First-principles data

Crystal	Symmetry	measured	Theory	Remark	ΔH_f [eV atom⁻¹]
ReMoS4	P-3m1, #164	-	rev-vdW-DF2	-	-0.71
AlInO3	C2/m, #12	-	optB88-vdW	doubtful: it includes the strain energy of another functional's geometry	-2.45
AlSc2BN4	Pm, #6	-	SevenNet-l3i5 (machine-learned potential)	-	-1.25
cubic perovskite SrNbO3	Pm-3m	-	RPBE	doubtful: it includes the strain energy of another functional's geometry	-2.74
Ni3Mn3Ge2	Amm2, #38	-	vdW-DF-cx	doubtful: it includes the strain energy of another functional's geometry	-0.10
copper antimony disulphide	Pnma, #62	formation enthalpy -0.308 eV/atom (298 K, EMF)	r2SCAN	doubtful: it includes the strain energy of another functional's geometry	-0.32
Pb4CGe3	Amm2, #38	-	PBE	-	0.64
CuCo6	P-3m1, #164	-	PBEsol	-	0.03
Bi2SeTe2	R3m	Bi2SeTe2 (R-3m): formation enthalpy -102 kJ/mol (at 298 K, by electromotive force measurements)	PBE+D3(BJ)	-	-0.27
Ni2In-type dimagnesium stannide	-	Mg2Sn (Fm-3m): formation enthalpy -78.4 kJ/mol	SevenNet-l3i5 (machine-learned potential)	-	-0.13
ordered Sn0.5Ge0.5Se0.5Te0.5	P4/mmm, #123	-	r2SCAN	-	-0.16
stannite SnHgCu2S4	-	-	PBE+D3	doubtful: it includes the strain energy of another functional's geometry	-0.35